Calculated properties

crystal, symmetry, theory, volume [Å³ per atom], experiment
BaHg2Tl2, #129, GGA-PBEsol, 29.8, "BaHg2Tl2 (P42/mnm): volume = 29.02 Å³/atom (293 K, diffraction)"
RbCu3Br2Cl2, #5, r²SCAN, 26.9, -
BiI3 (bismuth triiodide), #63, r2SCAN+D4, 41.5, BiI3 (R-3): volume = 42.23 Å³/atom (diffraction)
CaIn8, #139, r²SCAN, 26.4, -
Ba4Ag3, #220, GGA-PBE, 40.2, -
La2AcNpO8, #63, r²SCAN, 15.3, -
Th2PtAg2Hg, #187, r²SCAN, 23.0, -
SrGaSi, #187, r2SCAN+rVV10, 23.6, -
MgGeO3 (magnesium metagermanate), #167, HSE, 9.4, "MgGeO3 (C2/c): volume = 10.88 Å³/atom (293 K, diffraction)"
GdTa3H8, #221, r²SCAN, 8.5, -
ordered Hf0.75Zr0.25P, #156, r²SCAN, 18.1, -
Na3BN2, #136, r2SCAN+rVV10, 13.6, Na3BN2 (P21/c): volume = 13.87 Å³/atom (diffraction)
cinnabar-type mercuric oxide, #152, rev-vdW-DF2, 17.0, HgO (Imm2): volume = 16.13 Å³/atom (diffraction)
YPtAs, #194, r²SCAN, 20.2, -
K3Cd4As4, #139, r²SCAN, 26.9, -
KIrSnH6, #160, r²SCAN, 13.5, -